DFT results

MgAsP (Pna21) | r²SCAN | bulk modulus 53 GPa
Hg4Zn5CdS6Te4 (Cm) | SevenNet-0 (machine-learned potential) | energy of formation -0.40 eV per atom
D024 TiPd3, Ti-site Mg (MgTi) (site 2 of 2), 1-in-12 replacement | PBEsol (remark: doubtful) | substitution energy -0.05 eV
hexagonal Hf4ZnGeC2 (P-6m2), Hf-site Ta (TaHf) (site 2 of 2), 1-in-16 replacement | PBEsol | substitution energy 0.20 eV
cubic FrAt (Pm-3m), neutral Fr interstitial (Fr_i), 32-atom supercell | r²SCAN | largest shift of a host atom 1.117 Å
(001) monoclinic NaAsS2 surface (C2/c), d_slab = 8.2 Å | HSE12 | theoretical band gap 2.11 eV [measured: bulk NaAsS2 (P21/c): band gap 2.23 eV]
tetragonal ScHf2Ga9 (P4/mmm), neutral Sc interstitial (Sc_i), 48-atom supercell | PBEsol | density of states within about 0.4 eV of the Fermi level 0.361 states/eV per atom
orthorhombic PdNiPtSi2 (Pmc2_1) | WC | theoretical band gap 0.00 eV
Cr5Ge3C (P63/mcm), Mn substituting for Cr (8-fold site), 1 in 20 | PBEsol | density of states within about 0.4 eV of the Fermi level 0.972 states/eV per atom | spin polarisation near the Fermi level 1.16 % | net spin moment of the cell 13.89 μB | largest spin moment on one atom 1.719 μB
tetragonal RuCuAl4 (P4/mmm), neutral Al-on-Cu antisite defect (AlCu), biaxial ε_∥ = +0.75% on (001), 24 atoms/cell | MS2 | density of states within about 0.4 eV of the Fermi level 0.469 states/eV per atom
orthorhombic NbW3Mo8 (Cmmm) | vdW-DF | density of states within about 0.4 eV of the Fermi level 0.594 states/eV per atom
monoclinic SnGeS2Se2 (Cm), two-dimensional crystal, 4L | HSE06+D3 | cleavage energy 0.24 J/m²
CoGeO3 (C2/c), (001) surface, 7.4 Å film | PBEsol | net moment 0.60 μB per atom
triclinic Hf2TiPd4As4 (P1), Hf-site Zr (ZrHf) (15-fold site), 1-in-6 replacement | HSE12s | theoretical gap between filled and empty levels 0.000 eV
Sc3BiTe2 (I4/mmm) | r2SCAN+SOC | theoretical band gap 0.00 eV
trigonal CaBi2O6 (P-31m), neutral He interstitial (He_i), 27-atom supercell | LDA | theoretical widest gap near the Fermi level 1.109 eV | theoretical gap between filled and empty levels 1.109 eV
orthorhombic ZrPdSb (Pnma) | HSE06 | density of states within about 0.4 eV of the Fermi level 0.371 states/eV per atom
tetragonal TiV2MoO10 (P4), neutral F interstitial (F_i), 28-atom supercell | PBEsol (remark: doubtful) | net spin moment of the cell 0.101 μB | largest spin moment on one atom 0.015 μB
(010) monoclinic MgZn2O3 surface (Cc), d_slab = 14.5 Å | HSE06 | ionization potential 6.57 eV
LaRuZn, (10-10) film, about 12 Å thick (on the ordered crystal's own axes) | r²SCAN | work function 2.77 eV
Co2As (P-62m), P substituting for As (site 1 of 2), 1 in 9 | PBEsol+DMFT | largest lasting moment of a d shell in the paramagnet 0.503 μB | largest instantaneous moment of a d shell 1.467 μB
cubic TiNbWAl (F-43m), neutral W-on-Nb antisite defect (WNb), 32-atom supercell, referenced to the pure elements | PET-OMAD-S (machine-learned potential) | defect formation energy 0.44 eV
trigonal Si3GeSn2 (P3m1) | r²SCAN | lattice constant a 4.104 Å | lattice constant c 20.63 Å
monoclinic Ag3ScAl2O6 (C2/m) | r²SCAN | energy of formation -2.30 eV per atom